Simulation summary

half-Heusler LiZnP, +0.5% uniaxial strain along [001]
functional: GW (G0W0 from PBE)
calculated band gap: 1.76 eV
measured: unstrained LiZnP (F-43m): band gap = 2.12 eV (95 K)

CdCl₂ in R-3m
functional: GW (G0W0 from PBE)
calculated band gap: 5.39 eV
measured: band gap = 6.4 eV (single crystal, near-normal-incidence reflectance)

hexagonal Gd2O3 in P-3m1
functional: r2SCAN
calculated band gap: 4.12 eV
measured: Gd2O3 (Ia-3): band gap = 5.3 eV (approximate)

Ge₂N₂O in Cmc2₁
functional: PBE
calculated band gap: 2.58 eV

CsCu₃S₂ in C2/m
functional: r2SCAN
calculated band gap: 1.00 eV

InGa7P8 in P3m1, +3% biaxial strain in the (0001) plane, other dimensions held
functional: PBE
calculated band gap: 0.72 eV

GaSc₅N₆ in Amm2, -1% biaxial strain in the (001) plane
functional: PBEsol
calculated band gap: 0.64 eV

La2Y2Al2O9 in P3m1
functional: r2SCAN
calculated band gap: 2.48 eV